First-principles data

crystal & space group & system & expt. & theory & result \\
\hline
La4SnSe3 & I4/mmm & - & - & HSE06 & density of states within about 0.4 eV of the Fermi energy 0.353 states/eV per atom \\
D022 VNi3 & - & - & - & r²SCAN & density of states within about 0.4 eV of the Fermi energy 0.766 states/eV per atom \\
Ti3Bi & P63/mmc & - & - & PBEsol & density of states within about 0.4 eV of the Fermi energy 1.350 states/eV per atom; highest Gamma-point phonon wavenumber of the calculated cell 253.0 1/cm \\
HfMoGe & Pnma & +0.5% biaxial strain in the (010) plane & - & PBEsol & density of states within about 0.4 eV of the Fermi energy 0.467 states/eV per atom; E_strained − E_unstrained 0.688 meV atom⁻¹; average of the two in-plane principal stresses (tension taken as positive) 1.315 GPa \\
Co4Ni2Al3In3 & I4/mmm & - & - & BLYP & density of states within about 0.4 eV of the Fermi energy 0.604 states/eV per atom; spin polarization around the Fermi energy 4.74 %; largest atomic spin magnetic moment 0.428 μB \\
Ta2PdSi2 & Immm & - & - & PBEsol & density of states within about 0.4 eV of the Fermi energy 0.311 states/eV per atom; highest Gamma-point phonon wavenumber of the calculated cell 506.5 1/cm \\
PbSi2Ge3 & P3m1 & - & - & optB88-vdW & density of states within about 0.4 eV of the Fermi energy 0.248 states/eV per atom \\
Mn2Ge & I4/mmm & - & - & r²SCAN & density of states within about 0.4 eV of the Fermi energy 0.652 states/eV per atom; spin polarization around the Fermi energy -41.45 %; largest atomic spin magnetic moment 3.945 μB \\
Ta3WV4Ge4 & I4mm & - & - & r²SCAN & density of states within about 0.4 eV of the Fermi energy 0.587 states/eV per atom; highest Gamma-point phonon wavenumber of the calculated cell 328.9 1/cm \\
CrAu4 & C2/m & +3% biaxial strain in the (001) plane & unstrained CrAu4 (Au4X structure, I4/m): ordered moment 3.2 μB (for Cr, literature magnetic measurement) & LDA & density of states within about 0.4 eV of the Fermi energy 0.536 states/eV per atom; largest atomic spin magnetic moment 3.407 μB \\
MgLaSc2Pt2 & C2/m & - & - & PBEsol+U+SOC & density of states within about 0.4 eV of the Fermi energy 0.781 states/eV per atom \\
PdC2 & Pa-3 & - & - & r²SCAN & density of states within about 0.4 eV of the Fermi energy 0.314 states/eV per atom \\
Cr3IrN & Pm-3m & - & - & PBEsol & density of states within about 0.4 eV of the Fermi energy 1.169 states/eV per atom \\
TiSn2S2Se4 & C2/m & - & - & rVV10 & density of states within about 0.4 eV of the Fermi energy 0.316 states/eV per atom; GH 16.46 GPa; VRH-averaged elastic modulus E 42.78 GPa; isotropic Poisson ratio (VRH) 0.299 \\
HfCu3S4 & P-43m & - & - & r2SCAN-L & density of states within about 0.4 eV of the Fermi energy 0.755 states/eV per atom \\
W3TiV2C6 & P3m1 & - & - & HSE06 & density of states within about 0.4 eV of the Fermi energy 0.391 states/eV per atom \\